compound & space group & system & observed & theory & volume [Å³/atom] \\
\hline
C7H5P & Pc & at 0.5 GPa & - & HSE06+D3 & 11.8 \\
nickel vanadium germanide Ni4V2Ge5 & Ibam & - & - & PET-OMat-S (machine-learned potential) & 13.9 \\
Al2Si2S5O & Cm & - & - & PBEsol & 17.4 \\
CaInSn & P63/mmc & at 1.5 GPa & - & PBEsol & 25.3 \\
MgCu2SiSSe3 & Cm & +1.6% biaxial strain in the (001) plane & - & PBEsol & 20.9 \\
potassium vanadium chloride KVCl6 & F-43m & - & - & PBEsol & 27.4 \\
Sr2TaNbO7 & Amm2 & - & - & r2SCAN & 14.1 \\
lead magnesium tin selenide Pb3MgSnSe5 & R-3m & R-3m order with 33% unlike pairs & - & PET-OMat-S (machine-learned potential) & 27.8 \\
C12H16CdN2O8 & C2/m & at 1.5 GPa & C12H16CdN2O8 (C2/m) at ambient pressure: volume 9.86 Å³/atom (293 K, diffraction) & r2SCAN+D3(BJ)-ATM & 8.8 \\
Pb2RuTaO6 & P4/mmm & at 10 GPa & - & PBEsol & 12.2 \\
rubidium tin telluride RbSnTe2 & I4/mcm & - & - & PBEsol & 35.2 \\
Al3AgP2Se2 & P-4m2 & - & - & PET-OMat-S (machine-learned potential) & 23.0 \\
W-Mo-Ru compound WMo2Ru2 & I4mm & - & - & r2SCAN & 15.2 \\
Ta-W-Ti compound Ta2W3Ti2 & R-3m & - & - & SCAN+rVV10 & 16.2 \\
cadmium gallium bismuth selenide CdGa4Bi4Se & R3m & at 4 GPa & - & PET-OMat-S (machine-learned potential) & 30.3 \\
lanthanum palladium aluminum silicide La2Pd4Al3Si & P-4m2 & +0.8% biaxial strain in the (100) plane & - & HSE06 & 19.5 \\
Hf-Co-Ag compound Hf3Co2Ag3 & P-62m & - & - & MS-B86bl & 16.8 \\
Ir3Si & I4/mcm & +4.5% biaxial strain in the (001) plane & - & PBEsol & 14.2 \\
Mg2Cd2SSe3 & P3m1 & - & - & LDA & 25.3 \\
La4PtSe3 & Cmmm & - & - & PBEsol & 27.3 \\
indium gallium arsenide In3GaAs4 & I4/mmm & - & - & r2SCAN & 22.1 \\
TiNbAu8Ag2 & P4/mmm & - & - & PET-OMat-S (machine-learned potential) & 17.8 \\
Ni-Cu-In-Sn compound Ni2Cu4In7Sn & Pm & - & - & r2SCAN & 19.3 \\
barium molybdenum tungsten oxide Ba6MoWO12 & R-3 & -1% biaxial strain in the (10-10) plane & - & PBEsol & 17.8 \\
Cu-In-Sn compound Cu6InSn & P-6m2 & - & - & PBEsol & 13.7 \\
Ga2AsBi & I-42d & - & - & optPBE-vdW & 28.6 \\
Fe2Co7Ni3 & Cm & - & - & PBEsol & 10.5 \\
Mn-Cr-Co compound Mn14CrCo & P4/mmm & at 16 GPa & - & PBEsol & 9.9 \\
hafnium zirconium titanium telluride HfZr2TiTe8 & P2/m & - & - & rVV10 & 30.5 \\
GeSb2Te4 & I-4m2 & - & - & PBEsol & 30.7 \\
TiMo7 & Cmmm & -1% biaxial strain in the (100) plane & - & SevenNet-l3i5 (machine-learned potential) & 15.8 \\
Ta-Nb compound Ta5Nb4 & I4/mmm & -3% uniaxial strain along [001] & - & PET-MAD-S 1.6 (machine-learned potential) & 18.1 \\